Ni2GeO4F2 [Pnma, orthorhombic]
functional: DFT-r2SCAN
cell volume per atom: 10.3 Å3/atom

Al7N2P3As2 [Imm2, orthorhombic], uniaxial [001] strain of +1%
functional: DFT-PBEsol
energy difference ΔE with respect to the unstrained lattice: 0.368 meV/atom
uniaxial normal stress (compression negative): 0.705 GPa

LiNbO3-type MgSiO3, uniaxial [1-100] strain of -0.8%
functional: PBE+D3(BJ)
cell volume per atom: 8.5 Å3/atom
experiment: unstrained MgSiO3 (Pbca): volume 10.42 Å³/atom (diffraction)

MnHf [Pm-3m, cubic]
functional: DFT-r2SCAN
remark: doubtful: the cell isn't fully relaxed
cell volume per atom: 15.9 Å3/atom

SrBiO2I [Cmcm], -1.5% uniaxial strain along [100]
functional: PBEsol+D3
cell volume per atom: 21.8 Å3/atom
experiment: unstrained SrBiO2I (Cmcm): volume 22.80 Å³/atom (diffraction)

Ti2AgLaO6 [P4/mmm, tetragonal], biaxially strained by +3.6% in the (001) plane
functional: PBEsol+U
cell volume per atom: 12.4 Å3/atom

Co3VN [Pm-3m, cubic], biaxially strained by +1% in the (001) plane
functional: RPBE
DOS near E_F (about ±0.2 eV): 1.010 states/eV per atom
spin polarisation in the vicinity of the Fermi level: 35.56 %
maximum local spin moment: 1.412 Bohr magnetons

InGaPSb [Pmm2]
functional: PET-MAD-S 1.6 (machine-learned potential)
lowest optical-branch frequency at the BZ center (negative for an imaginary mode): 64.83 1/cm

ordered ZnS0.2Se0.8 [R3m, rhombohedral], biaxially strained by +1% in the (0001) plane
functional: WC
electron effective mass: 0.11 mₑ

Li4AgBr5 [I4/mmm], at 2 GPa
functional: DFT-PBE
calculated direct gap E_g,dir: 3.470 eV

NbHfBa2O6 [P4/mmm, tetragonal]
functional: SevenNet-l3i5 (machine-learned potential)
formation energy per atom: -3.05 eV per atom

trigonal BaSi2 [P-3m1, trigonal], biaxially strained by -1.5% in the (0001) plane
functional: DFT-PBE
perpendicular strain ε_⊥ along the (0001) normal: 1.045 %

FeAs [F-43m, cubic]
functional: DFT (LDA)
calculated density: 6.477 g/cc
mean nearest-neighbour distance: 2.216 Å
lattice parameter a: 5.118 Å
average As-site bond length (4 nearest neighbors): 2.216 Å
experiment: FeAs (Pnma): density 7.83 g/cm³ (298 K)

Co3Hf3GeSi2 [P-6, hexagonal]
functional: SevenNet-l3i5 (machine-learned potential)
shear modulus (VRH average): 59.41 GPa
E_VRH: 160.3 GPa
elastic tensor component C11: 236.8 GPa
elastic tensor component C12: 130.3 GPa
elastic tensor component C13: 153.0 GPa
elastic tensor component C33: 251.1 GPa

Ca3PTaO7 [I4mm]
functional: PBE+D3(BJ)
cell volume per atom: 13.3 Å3/atom

ordered CoNiGe0.5Si1.5 [Pm, monoclinic], biaxially strained by -4.5% in the (100) plane
functional: MACE-MPA-0 (machine-learned potential)
cell volume per atom: 11.7 Å3/atom

ordered Al0.5In0.5GaO3 [R3, rhombohedral]
functional: DFT-PBE
electron effective mass: 0.24 mₑ

KAgB2H8 [P3m1]
functional: PET-MAD-S 1.6 (machine-learned potential)
lowest optical-branch frequency at the BZ center (negative for an imaginary mode): -556.1 1/cm

SiGeN2O [P21], +2% biaxial strain in the (100) plane, other dimensions held
functional: DFT-PBEsol
mean nearest-neighbour distance: 1.708 Å
shortest N–neighbor distance in the first coordination shell: 1.744 Å
distance from nitrogen to the furthest atom in its first coordination sphere: 1.847 Å

Ba2NaOsO6 [Fm-3m]
functional: DFT-HSE06
maximum local spin moment: 0.498 Bohr magnetons

rutile-type CrO2, Pnnm before geometry optimization
functional: PW91
DOS near E_F (about ±0.2 eV): 0.212 states/eV per atom
spin polarisation in the vicinity of the Fermi level: 100 %
maximum local spin moment: 2.026 Bohr magnetons

ordered AlAs0.5P0.5 [P-4m2, tetragonal]
functional: DFT (LDA)
low-frequency dielectric constant: 11.0

AlNb [R-3m, rhombohedral]
functional: DFT-PBE
cell volume per atom: 17.4 Å3/atom

MoReS2Se2 [P-6m2]
functional: PBE+D3(BJ)
cell volume per atom: 18.0 Å3/atom